Q: What does r2SCAN+rVV10 give for a sheet of 2H-WS2 [P63/mmc] (1 layer)?
A: The electron affinity is 3.90 eV.
Measurements on WS2 (R3m) find an electron affinity of 3.62 eV (film, 1 layer, inverse photoemission with UPS).

Q: What does DFT (PBE) give for the (11-20) surface of NaGeN [P63mc] (6.2 Å film)?
A: The electron affinity is 2.33 eV.

Task: estimate the PBE+D3(BJ) result for an ultrathin sheet of Pt3SSe5 [Cm, no. 8] (1-layer slab) (remark: doubtful).
Answer: electron affinity 4.23 eV

Task: estimate the DFT-LDA result for the (0 0 1) anatase-type zirconium dioxide surface (thickness t = 8.1 Å).
Answer: electron affinity 3.22 eV
Measurements on ZrO2 (phase not stated) find an electron affinity of 2.5 eV.

Task: estimate the PBE+D3(BJ) result for a (1 1 0) slab of zinc telluride (ZnTe) (thickness t = 10.9 Å).
Answer: electron affinity 3.59 eV
When ZnTe (F-43m) is measured, the electron affinity is 3.53 eV.

Task: estimate the r2SCAN meta-GGA result for the (11-20) AlBAs2 surface [R3m, no. 160] (thickness t = 13.0 Å).
Answer: electron affinity 4.49 eV

Q: What does PW91 give for the (0001) surface of InGaO3 [R-3] (18.8 Å film)?
A: The electron affinity is 4.54 eV.

Q: What does HSE06@PBE give for the (0001) corundum-type indium(III) oxide surface (thickness t = 9.8 Å)?
A: The electron affinity is 4.98 eV.
Experiment gives In2O3 (Ia-3) an electron affinity of 4.5 eV.